First-principles data

compound  space group  case  functional  remark  result  measured
NiRuGa2(111) surface  P4/mmm  spin-restricted  r2SCAN meta-GGA  -  surface energy γ 1.45 J m-2  -
cubic BaZrO3  Pm-3m  (100) surface  band alignment in G0W0 (on r2SCAN's bands)  from the mean of two faces 1.6 eV apart  G0W0 electron affinity 0.69 eV  -
YInSe3  Pnma  -  r2SCAN+rVV10  -  rigidity modulus 29 GPa; Young's modulus of elasticity 74 GPa  -
CsLa3O5  Pnma  -  HSE06 hybrid DFT  -  theoretical min. direct gap 5.02 eV  -
Lu4Zr3O12  P-1  -  r2SCAN meta-GGA  -  enthalpy of formation -3.82 eV/atom  -
LaPdSn2(110) surface  Cmcm  -  r2SCAN meta-GGA  -  surface energy γ 0.89 J m-2  -
CsErCdTe3  Cmcm  -  r2SCAN meta-GGA  -  calculated density 5.81 g cm⁻³; energy relative to competing phases -16 meV atom⁻¹  density = 6.016 g/cm³ (orthorhombic, calculated from X-ray cell)
tetragonal AgInS2(110) surface  -  atoms: as cut  HSE06, as a correction to r2SCAN+rVV10  -  ionization potential from the HSE06 hybrid functional 5.57 eV; electron affinity (EA) from the HSE06 hybrid functional 4.01 eV  -
InGaBi2  P4/nmm  -  r2SCAN+rVV10  -  calculated density 8.68 g cm⁻³; energy relative to competing phases 57 meV atom⁻¹; E_coh 2.66 eV/atom; Fermi-level density of states 0.29 per eV per atom  -
Ti4SnSb  I4mm  (001) surface  r2SCAN meta-GGA  on the second side of (001), O next to Ti, H to Sn and Ti  r2SCAN H2O* dissociation barrier 0.92 eV; r2SCAN activation energy for H2O dissociation from the gas phase 0.11 eV; ETS for H2O dissociation in r2SCAN 0.111 eV  -
CaSn3O4  P-62c  -  r2SCAN meta-GGA  -  net spin moment 0.00 μB per atom  -
BaSrInNbO6  F-43m  -  r2SCAN+rVV10  -  bulk modulus 164 GPa  -
Sr2YNbO6  P21/c  -  r2SCAN meta-GGA  -  calculated density 5.34 g cm⁻³; energy relative to competing phases -34 meV atom⁻¹; E_coh 6.49 eV/atom  -
Na2O2(11-20) surface  P-62m  -  r2SCAN meta-GGA  -  surface energy γ 0.63 J m-2  -
La2Pd2O5  P42/m  neutral vacant oxygen site  r2SCAN meta-GGA  -  net magnetic moment of the vacancy supercell relative to the pristine supercell 0.00 μ_B  -
Sc3AsTe3  I4132  -  TASK  -  theoretical bandgap 0.17 eV  -
LaAg2Bi2  Cmcm  -  r2SCAN meta-GGA  -  calculated density 9.73 g cm⁻³; E_coh 3.36 eV/atom; Fermi-level density of states 0.27 per eV per atom  -
Sb2O5  C2/c  spin-restricted  r2SCAN meta-GGA  -  volume per atom 11.5 Å³/atom  Sb2O5 (C2/c): volume = 11.37 Å³/atom (diffraction)
NiAuSn2  P-3m1  -  DFT-LDA  -  calculated density 10.96 g cm⁻³; energy relative to competing phases -21 meV atom⁻¹; Fermi-level density of states 0.47 per eV per atom  -
SrPd5  P6/mmm  -  r2SCAN with the RPA's correction  -  RPA-corrected mean E_vac for a set of vacancies 1.37 eV  -
HfIrCu  Imma  -  r2SCAN meta-GGA  -  rigidity modulus 95 GPa; Young's modulus of elasticity 249 GPa  -
BaPd2In3  Cmcm  neutral vacant indium site  r2SCAN meta-GGA  -  net magnetic moment of the vacancy supercell relative to the pristine supercell 0.00 μ_B  -
ZnTi3N2  P63/mmc  neutral vacant nitrogen site, N-rich conditions  r2SCAN meta-GGA  -  energy of formation 4.09 eV  -
half-Heusler LaPtBi  F-43m  (310) surface  r2SCAN+rVV10  -  surface energy γ 1.15 J m-2  -
rocksalt ZnO  -  -  HSE06 hybrid DFT  -  theoretical min. direct gap 3.96 eV  ZnO (hexagonal, P63mc): band gap = 3.3 eV
CaAs2P  C2/m  -  r2SCAN+rVV10  -  theoretical bandgap 0.00 eV  -
La16CuO16Se3S8  Cm  -  r2SCAN meta-GGA  -  volume per atom 20.6 Å³/atom  -
CdSiN2  Pna21  -  r2SCANh  -  theoretical min. direct gap 3.26 eV; theoretical Eg (with SOC) 2.72 eV; calculated density 5.94 g cm⁻³; energy relative to competing phases 19 meV atom⁻¹  -
Ti4N3(001) surface  C2/m  -  r2SCAN meta-GGA  -  surface energy γ 2.32 J m-2  -
Ca2ZnS3  Cc  -  HSE06 hybrid DFT  -  theoretical bandgap 3.56 eV  -
La3Bi5O12  I-43m  -  HSE06 hybrid DFT  -  theoretical bandgap 4.00 eV  -
AgZr2(PO4)3  R-3c  -  HSE06 hybrid DFT  -  theoretical min. direct gap 5.77 eV  -